Computed values

A (100) film of CoPt2Ni4 (about 8 Å thick (on the ordered crystal's own axes), with Au for the outermost Pt) was studied in PBEsol+DMFT, where its computed bandgap energy equals 0.00 eV.
Within HSE06 hybrid DFT, GeBi2Te4 (space group C2/m) is found to have a computed bandgap energy of 1.04 eV. Measurements on GeBi2Te4 (R-3m) find a band gap of 0.18 eV.
Within DFT (PBEsol), the (110) facet of Nb3W2Mo (space group P4mm) (4.5 Å slab) is found to have a computed bandgap energy of 0.00 eV.
Within HSE06 hybrid DFT, the (11-20) facet of Au2SnBi (space group P-6m2) (8.9 Å slab) is found to have a computed bandgap energy of 0.00 eV.
The (010) facet of Cu2HfS3 (space group P21/m) (5.5 Å slab) was studied in HISS, where its computed bandgap energy equals 1.42 eV.
Ca3GeN3 (space group R-3) was studied in HSE06 hybrid DFT, where its computed bandgap energy equals 1.24 eV.
Within HSE06 hybrid DFT, LaZrTe3 (space group C2/m) is found to have a computed bandgap energy of 0.00 eV.
Within r2SCAN meta-GGA, the (100) facet of Na2CrO4 (space group I-42m) (11.0 Å slab) is found to have a computed bandgap energy of 2.99 eV.
AuCu4 (space group I4/mmm) was studied in HSE12s, where its computed bandgap energy equals 0.00 eV.
Within r2SCAN meta-GGA, Ta4NbSe4 (space group I4/m) is found to have a computed bandgap energy of 0.00 eV.
The (110) facet of SrMgLaIn (space group P4mm) (5.6 Å slab) was studied in r2SCAN+SOC, where its computed bandgap energy equals 0.00 eV.
The (001) facet of Sc2S3 (space group Fddd) (5.5 Å slab) was studied in HSE06 hybrid DFT, where its computed bandgap energy equals 2.65 eV. As measured, bulk Sc2S3 (Fddd) has a band gap of 2.53 eV (powder, diffuse reflection spectroscopy).
The (110) facet of Ba4PtAg2 (space group C2/m) (13.5 Å slab) was studied in r2SCAN+D3(BJ)-ATM, where its computed bandgap energy equals 0.00 eV.
Within HSE06 hybrid DFT, a (110) film of AuAg6Zn2 (about 11 Å thick (on the ordered crystal's own axes), with In for the outermost Ag) is found to have a computed bandgap energy of 0.00 eV.
Within DD-PBE0, Cs3Rb2AuSb2 (space group R-3m) is found to have a computed bandgap energy of 1.53 eV.
Within HISS+SOC, the (11-20) facet of NaAg2TlSe2 (space group P-3m1) (8.9 Å slab) is found to have a computed bandgap energy of 1.68 eV.
MgAlGaSe2Te2 (space group C2) was studied in DD-r2SCANH, where its computed bandgap energy equals 2.92 eV.
Li4V4Os4Sn3Pb (space group P-43m) was studied in DFT (PBEsol) (remark: doubtful: the gap is so narrow that the bands may be crossed or inverted), where its computed bandgap energy equals 0.06 eV.
Within HSE06 hybrid DFT, Pd2CuIn4 (space group R-3m) is found to have a computed bandgap energy of 0.00 eV.
The (100) surface of AgCd2AlO4 (space group I-42m) (12.6 Å film) was studied in HSE06 hybrid DFT, where its computed bandgap energy equals 1.43 eV.
Within HSE06 hybrid DFT, SrNi2Zn3 (space group P6/mmm) is found to have a computed bandgap energy of 0.00 eV.
Within LAK, Al4AsPSb2 (space group P2/m) is found to have a computed bandgap energy of 0.00 eV.
The (100) surface of TaNiP (space group Pnma) (6.0 Å film) was studied in HSE06 hybrid DFT, where its computed bandgap energy equals 0.00 eV.
Within r2SCAN+rVV10, wolframite InNbO4 is found to have a computed bandgap energy of 3.71 eV.